First-principles data

| Compound | Space group | System | Theory | Result | experiment |
|---|---|---|---|---|---|
| ZrRhAl2 | Cmcm | - | PET-OMat-S (machine-learned potential) | cell volume per atom 17.1 Å^3/atom | - |
| Sr6Ca2N4Se | R3m | - | hybrid DFT (HSE06) | cell volume per atom 26.7 Å^3/atom | - |
| Sb3GaP4 | Pm | - | DFT (PBEsol) | near-Fermi-level density of states (DOS, window half-width ≈ 0.2 eV) 0.278 states/eV per atom | - |
| PtZnGe4N4 | P42/mcm | - | HISS | cell volume per atom 31.2 Å^3/atom | - |
| Sr2PdIn3 | Cm | - | DFT (r2SCAN) | electron-phonon mass enhancement parameter λ 0.274; mean free path of electrons at 300 K 12.46 nm | - |
| LaPdGaZn | R3m | - | optB88-vdW | near-Fermi-level density of states (DOS, window half-width ≈ 0.2 eV) 0.885 states/eV per atom; average Fermi velocity 3.761 10⁵ m/s | - |
| GeZrSnO6 | Cm | - | rigid-ion Morse (force field) | cell volume per atom 12.1 Å^3/atom | - |
| Mg2Zn2Se3Te | Pm | - | DFT (r2SCAN) | calculated minimum direct band gap 1.956 eV | - |
| Ga2AlN3 | I-4m2 | uniaxially strained by -0.8% along [110] | hybrid DFT (HSE06) | calculated energy gap 3.75 eV | Ga2AlN3 (alloy, P63mc): band gap = 4.09 eV (film, photoluminescence peak) |
| W4S3Se5 | P3m1 | +2.4% biaxial strain in the (0001) plane, other dimensions held | r²SCAN+D3(BJ) | strain energy E_s 18.10 meV/atom; mean in-plane stress (negative in compression) 5.905 GPa | - |
| Sc4S3O3 | C2 | - | BLYP | directionally averaged hole effective mass (harmonic mean) 0.698 m0 | - |
| ZrTa2Ga4 | I4/mmm | - | DFT (r2SCAN) | formation enthalpy -0.42 eV atom⁻¹ | - |
| TaW3Mo4 | Pmmm | +0.75% biaxial strain in the (100) plane | HISS | near-Fermi-level density of states (DOS, window half-width ≈ 0.2 eV) 0.355 states/eV per atom; mean in-plane stress (negative in compression) 4.710 GPa | - |
| WC-type HfS | - | - | r²SCAN+rVV10 | calculated energy gap 0.00 eV | - |
| Pt3Zn | Cmmm | - | HSEsol+SOC | calculated energy gap 0.00 eV | - |
| YCuAg | C2/m | - | DFT (PBEsol) | formation enthalpy -0.29 eV atom⁻¹ | - |